[r2SCAN] LaBi₃O₈ (space group Cm), +1.5% (100) biaxial strain (remark: doubtful): hole mass (harmonic mean over directions) = 2.682 m_e
[PET-MAD-S 1.6 (machine-learned potential)] Y3Sc2InN6 (space group P3m1), -0.5% biaxial strain in the (0001) plane: volume = 13.1 Å³ per atom
[r2SCAN] TiNbCu₄ (space group Amm2), -1% (001) biaxial strain: density of states within about 0.2 eV of the Fermi level = 0.530 states/eV per atom, energy relative to the unstrained cell = 1.947 meV/atom, mean in-plane stress, positive in tension = -2.121 GPa
[LDA] TiSi (space group Cmmm), external pressure of 2.5 GPa: lowest optical phonon at the zone centre (negative if imaginary) = 148.1 cm⁻¹
[PET-OMAD-S (machine-learned potential)] K₂Ca₂AsSb (space group P4mm): lowest optical phonon at the zone centre (negative if imaginary) = 46.06 cm⁻¹
[LDA] Cd₄MnS₅ (space group R3m), -2% (0001) biaxial strain: strain normal to the (0001) plane = 1.992 %
[r2SCAN] Sr2NiTeO6 (space group I4/m), -1% uniaxial strain along [001] (remark: not the ground state): lattice constant a = 5.567 Å, lattice constant c = 7.953 Å, density = 6.165 g/cm³, mean distance to the nearest neighbour = 2.069 Å, shortest distance from Sr to its first shell of neighbours = 2.590 Å, longest distance from Sr to its first shell of neighbours = 2.784 Å [measured: unstrained Sr2NiTeO6 (monoclinic distorted perovskite, C2/m): density = 6.15 g/cm³ (X-ray density, X-ray diffraction)]
[PBEsol] Li₂BiNbO₆ (space group R-3): density = 6.095 g/cm³, mean distance to the nearest neighbour = 1.972 Å, lattice constant a = 5.211 Å, lattice constant c = 14.31 Å, mean distance from the Bi site to its 6 nearest neighbours = 2.109 Å
[revPBE] InSn (space group R-3m): density of states within about 0.2 eV of the Fermi level = 0.472 states/eV per atom, mean Fermi velocity = 13.35 10⁵ m/s
[PET-OMat-S (machine-learned potential)] RbCd₄As₃ (space group R-3m), +2% (0001) biaxial strain: volume = 29.2 Å³ per atom [measured: unstrained RbCd4As3 (R-3m): volume = 26.70 Å³/atom (200 K, diffraction)]
[PBEsol] ZrSnS₂Se₂ (space group C2), +3% [010] uniaxial strain, lateral dimensions fixed (remark: doubtful: it relaxed to a cell whose proportions differ from the given one's by over 8%): energy relative to the unstrained cell = 1.994 meV/atom, uniaxial stress, positive in tension = 0.786 GPa
[HSE06+D3(BJ)-ATM] ilmenite-type MgSiO₃, +3% (0001) biaxial strain: calculated smallest direct gap = 7.125 eV [measured: unstrained MgSiO3 (enstatite, Pbca): band gap = 8.8 eV (300 K, normal-incidence specular reflectance)]
[PET-OMat-S (machine-learned potential)] HgZnBiI (space group P3m1): energy of formation = -0.12 eV per atom
[SevenNet-l3i5 (machine-learned potential)] Ti₂TaVC₄ (space group C2/m), -4.5% (001) biaxial strain: energy relative to the unstrained cell = 76.63 meV/atom, mean in-plane stress, positive in tension = -27.86 GPa
[r2SCAN] HgSiO₃ (space group R32): volume = 10.7 Å³ per atom
[optB88-vdW] PdPtNi6 (space group P4/mmm): net moment = 0.59 μB per atom